Computed values

orthorhombic SnBr2 (tin dibromide) in Pnma by r2SCAN+rVV10 => formation energy -1.0 eV per atom; vs experiment: formation enthalpy -63.6 kcal/mol (single crystal, 298 K)
trigonal GaPdLiCl6 in P-31c by DFT-LDA (remark: doubtful: it includes the strain energy of another functional's geometry) => formation energy -1.1 eV per atom
orthorhombic NbHfPb2O6 in Pmm2 by GGA-PBE (remark: doubtful: it includes the strain energy of another functional's geometry) => formation energy -2.3 eV per atom
hexagonal tungsten monocarbide in P-6m2 by GGA-PBEsol => formation energy -0.2 eV per atom; vs experiment: formation enthalpy -38.07 kJ/mol (298 K)
SnGeSi4 in P3m1 by DFT-LDA => formation energy 0.1 eV per atom
monoclinic NbPO5 (niobyl phosphate) in Cc by optB88-vdW (remark: doubtful: it includes the strain energy of another functional's geometry) => formation energy -2.4 eV per atom
orthorhombic PdCo in Imma by PET-OMat-S (machine-learned potential) => formation energy 0.1 eV per atom
rhombohedral NaTaO3 (sodium metatantalate) in R3c by DFT-LDA (remark: doubtful) => formation energy -3.1 eV per atom; vs experiment: NaTaO3 (orthorhombic perovskite, Pnma): formation enthalpy -1378 kJ/mol (powder, 298 K, oxide melt solution calorimetry with thermochemical cycle)
MgCdSSe in Pmm2 by DFT-LDA => formation energy -0.9 eV per atom
monoclinic Co4ZrCaSi4 in C2/m by GGA-PBEsol => formation energy -0.8 eV per atom
MgS in F-43m by AM05 => formation energy -1.3 eV per atom; vs experiment: MgS (Fm-3m): formation enthalpy -1.78 eV/atom
HfNb2N3 in P-3m1 by GGA-PBEsol (remark: doubtful: it includes the strain energy of another functional's geometry) => formation energy -1.6 eV per atom
orthorhombic MoNbO5 in Amm2 by GGA-PBEsol => formation energy -2.4 eV per atom
In2AlAs2Sb in P3m1 by PBE+D3(BJ) => formation energy -0.1 eV per atom
Ge5C3 in P3m1 by GGA-PBEsol => formation energy 1.1 eV per atom
orthorhombic MoTaTi2Si4 in Pmm2 by GGA-PBE => formation energy -0.4 eV per atom
LiRuCd2 in Fm-3m by DFT-LDA => formation energy 0.1 eV per atom
trigonal AlTaHfC in P-3m1, P-3m1 order with 17% unlike pairs by r²SCAN => formation energy -0.7 eV per atom
CdZnSn2O6 in R3 by r²SCAN => formation energy -1.7 eV per atom
tetragonal TaAlC2 in P4/mmm by MACE-MPA-0 (machine-learned potential) => formation energy -0.1 eV per atom
rhombohedral WGeO4 in R-3m by GGA-PBEsol (remark: doubtful: two programs disagree under PBEsol) => formation energy -1.7 eV per atom
tetragonal PbNi2EuDy in P42/mnm by PBE+U => formation energy -0.3 eV per atom
tetragonal CsAlH4 (caesium aluminium hydride) in I-4m2 by GGA-PBE => formation energy -0.2 eV per atom; vs experiment: CsAlH4 (phase not stated): formation enthalpy -164.8 kJ/mol, or -0.2847 eV/atom (single crystal)
trigonal Zn6SSe5 in P3m1 by PET-MAD-S 1.6 (machine-learned potential) => formation energy -0.9 eV per atom